DFT results

compound	symmetry	method	average volume per atom [Å³/atom]	lab value
Al<sub>5</sub>CuTi<sub>4</sub>	P-6m2	MACE-MPA-0 (machine-learned potential)	15.9	-
Mo	Im-3m	DFT-r2SCAN	15.6	volume = 15.57 Å³/atom (diffraction)
Al<sub>4</sub>RhNiPt<sub>2</sub>Ir<sub>4</sub>	I4mm	DFT-r2SCAN	13.6	-
Mg3TaNb2Pt6	Cmmm	SevenNet-l3i5 (machine-learned potential)	16.7	-